DFT results

r2SCAN predicts that Hf2ZrTi3In2 [Fmmm] has a V/N of 19.9 Å³ per atom. PBEsol gives Ag₃PTe₄ [Pmn2₁, No. 31] a V/N of 29.2 Å³ per atom. HSE06 predicts that CoRuCu₁₀ [Cm, No. 8] has a V/N of 12.2 Å³ per atom. PBEsol predicts that Pt6SiGe [Cm] has a V/N of 14.8 Å³ per atom. mBEEF gives La₄Co₂PdAuC₂ [I4/mmm, No. 139] a V/N of 20.3 Å³ per atom. HSE06 gives ScAgTe₂ [P3̄m1, No. 164] a V/N of 26.5 Å³ per atom. vdW-DF3-opt2 predicts that Hf₃Zr₃Zn₂O₂ [Cm, No. 8] has a V/N of 16.3 Å³ per atom. PET-OMAD-S (machine-learned potential) predicts that ScHfAg₄ [P4/mmm, No. 123] has a V/N of 18.0 Å³ per atom. PET-OMat-S+D3(BJ) (machine-learned potential) gives P₈Se₁₁S [P1, No. 1] (remark: doubtful: it relaxed to a cell whose proportions differ from the given one's by over 8%) a V/N of 23.6 Å³ per atom. r2SCAN gives Rb₆Li₂Ag₄BiSb₃ [Cm, No. 8] a V/N of 35.4 Å³ per atom. r2SCAN+D3(BJ) predicts that Pt₃Cu₄Al [R3m, No. 160] has a V/N of 13.3 Å³ per atom. r2SCAN predicts that Bi3InTe6 [Cmc21] has a V/N of 36.5 Å³ per atom. PET-OMat-S (machine-learned potential) gives Nb6Mo5Rh [Immm] a V/N of 16.8 Å³ per atom. LDA gives Ag₄Au₄Ga₂Sb [C2/m, No. 12] a V/N of 16.9 Å³ per atom. r2SCAN+SOC predicts that Pd₄Au₄Bi [I4/mmm, No. 139] has a V/N of 17.1 Å³ per atom. SevenNet-l3i5 (machine-learned potential) predicts that FePt₂ [P6₃/mmc, No. 194] has a V/N of 14.5 Å³ per atom. PET-OMAD-S (machine-learned potential) gives YSc2In2N5 [I4/mmm] a V/N of 12.4 Å³ per atom. PET-OMat-S (machine-learned potential) predicts that AuAg₄In [C2/m, No. 12] has a V/N of 18.6 Å³ per atom. PBEsol gives Ge₄Sn₂SeTe₅ [Cm, No. 8] a V/N of 27.1 Å³ per atom. PBEsol predicts that Fe₄Ge [I4/m, No. 87] has a V/N of 11.3 Å³ per atom. PBEsol predicts that Cd₃Zn₂S₅ [Cm, No. 8] has a V/N of 22.4 Å³ per atom. PET-OMAD-S (machine-learned potential) gives SrAu2SiSe4 [I222] (remark: doubtful: it relaxed to a cell whose proportions differ from the given one's by over 8%) a V/N of 25.2 Å³ per atom. HSE06 predicts that magnesium fluoride (MgF₂) [Pbcn, No. 60] has a V/N of 10.8 Å³ per atom. When MgF2 (P42/mnm) is measured, the volume is 10.88 Å³/atom (diffraction). PBEsol gives CaY₂GaO [P4/mmm, No. 123] a V/N of 20.2 Å³ per atom.